First-principles data

ordered HfSnS3.5Se0.5 (space group Cm), +2% biaxial strain in the (001) plane, other dimensions held / HSE06@PBE / calculated E_gap 1.0 eV
MgY2Te4 (space group P-6m2), +1% biaxial strain in the (0001) plane / HSE06@PBE / calculated E_gap 1.9 eV
alpha-Bi2SeO5, +1% uniaxial strain along [001] / optB88-vdW / hole conductivity effective mass (directional harmonic mean) 1.654 m0
TaVMo2O11 (space group R3m) / r2SCAN+rVV10 (remark: doubtful) / hole conductivity effective mass (directional harmonic mean) 2.589 m0
ordered AlTe0.25Se0.25S0.5, freestanding sheet / r2SCAN+D3(BJ) (remark: doubtful) / electron affinity (EA) 3.8 eV
PtHg2 (space group P4/mmm) / WC / calculated E_gap 0.0 eV
GaAgO2 (space group P63/mmc), on the lattice of ScAgO2 / r2SCAN / calculated E_gap 0.7 eV [observed: unstrained GaAgO2 (R-3m): optical gap = 2.38 eV (optical onset)]
ordered Zr0.5Ti0.5VO4 (space group Imm2) / LDA / magnetization M 0.2 μB/atom
ilmenite-type sodium bismuthate / HSE06@PBE / calculated Eg^dir 2.521 eV
Co2NiSi6 (space group Immm), at 15 GPa / GFN1-xTB (tight binding) / V/N 13 A^3/atom
SrCdSi3 (space group I4mm) / WC / DOS within ~0.2 eV of EF 0.319 states/eV per atom
SiO2 (silica) (space group I41/amd) / PBE / V/N 9 A^3/atom [observed: SiO2 (P3121): volume = 12.56 Å³/atom (diffraction)]